DFT results

At the DFT-PBEsol level, Mg$_5$ZnSe$_6$ in Cmmm shows a volume per atom of 19.9 Å³ per atom. At the DFT-PBEsol level, ZrSi$_2$C$_2$Sn in Imm2 shows a volume per atom of 15.4 Å³ per atom. At the MACE-MPA-0 (machine-learned potential) level, cubic perovskite RbMgF$_3$ in Pm-3m shows a volume per atom of 14.0 Å³ per atom. According to DFT-PBEsol, TiPd austenite has a volume per atom of 15.3 Å³ per atom. Measurements on it find a volume of 16.08 Å³/atom (diffraction).